Calculated properties

A neutral Vac_O center (site 2 of 2) in Sr₂AlNbO₆ [I4/m] (40-atom supercell) was studied in DD-r2SCANH, where its computed max. energy gap near EF equals 3.452 eV and its computed energy gap between occupied and unoccupied states equals 1.971 eV.

A neutral Vac_O center (site 4 of 5) in Y₆TaNbO₁₄ [C2/m] (44-atom supercell) was studied in HSE, where its computed max. energy gap near EF equals 2.418 eV and its maximum atom-resolved spin moment equals 0.525 μB.

Within PBE0, an Y_La center in monoclinic LaTaO₄ (with 12.5% yttrium) is found to have a computed max. energy gap near EF of 5.852 eV and a computed energy gap between occupied and unoccupied states of 5.852 eV.

Within HSE, a Pb_Sn center in SnC₂O₄ [C2/c] (substituted fraction x = 1/6) is found to have a computed max. energy gap near EF of 3.750 eV and a computed energy gap between occupied and unoccupied states of 3.750 eV.

A Re_Mn center in MnCl₂Br₂ [P1̄] (substituted fraction x = 1/6) was studied in DD-r2SCANH, where its computed max. energy gap near EF equals 0.769 eV, its computed energy gap between occupied and unoccupied states equals 0.769 eV, its net magnetic moment of the simulation cell (spin only) equals 18 μB and its maximum atom-resolved spin moment equals 3.527 μB.

Within r²SCAN, a Ge_Al center in AlSBr [C2/m] (substituted fraction x = 1/12) is found to have a computed max. energy gap near EF of 1.573 eV and a computed energy gap between occupied and unoccupied states of 0.462 eV.

CsFeF₄ [P4/nmm] was studied in HSE (remark: not the ground state), where its computed max. energy gap near EF equals 3.694 eV, its computed energy gap between occupied and unoccupied states equals 3.694 eV and its maximum atom-resolved spin moment equals 4.375 μB.

Rb2ScInCl6 [R-3] was studied in r2SCAN+D3(BJ)-ATM, where its computed max. energy gap near EF equals 2.858 eV and its computed energy gap between occupied and unoccupied states equals 2.858 eV.

Within rVV10, a P_Te center (6-fold site) in beta-As₂Te₃ [R3̄m] (substituted fraction x = 1/21) is found to have a computed max. energy gap near EF of 0.236 eV and a computed energy gap between occupied and unoccupied states of 0.000 eV. When undoped As2Te3 (monoclinic, C2/m) is measured, the band gap is 1.0 eV (0 K).

Within r2SCAN+D4, Mg₄Cd₈Zn₄PTe₁₅ [R3m] is found to have a computed max. energy gap near EF of 1.521 eV and a computed energy gap between occupied and unoccupied states of 0.000 eV.

Within HSE, a Cd_Li center in Li₂LaAlO₄ [I4̄2m] (substituted fraction x = 1/8) is found to have a computed max. energy gap near EF of 3.699 eV, a computed energy gap between occupied and unoccupied states of 0.576 eV, a net magnetic moment of the simulation cell (spin only) of 1 μB and a maximum atom-resolved spin moment of 0.160 μB.

Within r²SCAN, a Ca_Ag center (site 2 of 2) in Ag₃PS₄ [Pmn2₁] (substituted fraction x = 1/12) is found to have a computed max. energy gap near EF of 1.373 eV and a computed energy gap between occupied and unoccupied states of 0.000 eV. In the lab, undoped Ag3PS4 (Pmn21) shows an optical gap of 2.43 eV (at room temperature, by diffuse reflectance).

MgZn₅Se₂Te₄ [P3m1] was studied in r2SCAN0, where its computed max. energy gap near EF equals 2.675 eV and its computed energy gap between occupied and unoccupied states equals 2.675 eV.

Within evGW@r2SCAN, In substituting for Sc (site 1 of 2) in YSc4AlN6 [Pmmm] (1 in 8) is found to have a computed max. energy gap near EF of 1.553 eV and a computed energy gap between occupied and unoccupied states of 1.553 eV.

A Cd_Y center in rock-salt YN [Fm3̄m] (substituted fraction x = 1/16) was studied in HSE, where its computed max. energy gap near EF equals 1.119 eV, its computed energy gap between occupied and unoccupied states equals 0.000 eV, its net magnetic moment of the simulation cell (spin only) equals 1 μB and its maximum atom-resolved spin moment equals 0.115 μB. In experiments on undoped YN (Fm-3m), the band gap is 1.5 eV.

An Au_Ag center in AgAs₂ [P2₁/c] (substituted fraction x = 1/8) was studied in sX-LDA, where its computed max. energy gap near EF equals 0.637 eV and its computed energy gap between occupied and unoccupied states equals 0.637 eV.